Calculated properties

According to r²SCAN, Rb2VCl2Br4 (space group I4/mmm, tetragonal) (↑↑ spin arrangement) has a maximum local spin moment of 1.029 Bohr magnetons.
At the HSE06 level, Co2VSi2 (space group I4/mmm, tetragonal) (in the unit cell of Co2ZrSi2) shows a stiffness matrix element C13 of 118.2 GPa, a stiffness matrix element C33 of 240.7 GPa, a stiffness matrix element C44 of 58.12 GPa, a maximum local spin moment of 2.176 Bohr magnetons, a ν (Hill average) of 0.298 and a vL (polycrystal) of 6.163 km/s.
At the HSE06 level, Li2USe3 (space group C2/m, monoclinic) (remark: doubtful: it includes the strain energy of another functional's geometry) shows an E_f of -1.55 eV atom⁻¹.
According to GGA-PBEsol, InCuS2 (space group R-3m, rhombohedral) (remark: doubtful) has a me* of 0.21 m₀. Measurements on InCuS2 (I-42d) find an electron mass of 0.16 m_e.
At the SevenNet-l3i5+D3(BJ) (machine-learned potential) level, NaMgSbI6 (space group P312, trigonal) shows an incompressibility of 20 GPa.
At the r²SCAN level, cadmium silicon phosphide chalcopyrite (+0.75% (001) biaxial strain) shows a directional harmonic mean hole mass ⟨1/mh*⟩⁻¹ of 0.290 m₀, an energy relative to the unstrained structure of 0.760 meV atom⁻¹ and an average in-plane normal stress (+ tensile, − compressive) of 0.758 GPa. In experiments on unstrained CdSiP2 (chalcopyrite, I-42d), the hole mass is 0.7 m_e.
According to SevenNet-l3i5 (machine-learned potential), CrFe2Ni9 (space group P4/mmm, tetragonal) has an incompressibility of 197 GPa.
According to HSE06, InGaAl4Sb2As4 (space group C2/m, monoclinic) has a calculated E_gap of 0.00 eV.
At the rev-vdW-DF2 level, AlIn3Se4 (space group Cm, monoclinic) (ordering with P1 symmetry, 0% of pairs unlike) (remark: doubtful: a label or description may not fit the structure that was computed) shows an energy difference ΔE with respect to the Cm ordered configuration of 6.543 meV atom⁻¹.
At the r²SCAN level, Zn3Cd3Se5Te (space group C2/m) shows an average volume per atom of 22.5 Å³/atom.
According to PBEsol+D3(BJ), C7H7NO2S4 (space group P21/c) (at 1 GPa) has a me* of 3.26 m₀.
According to PET-OMat-S (machine-learned potential), Cs3RuO4 (space group I4/mmm, tetragonal) has a lowest optical phonon frequency at Γ (imaginary shown as negative) of -92.13 cm-1.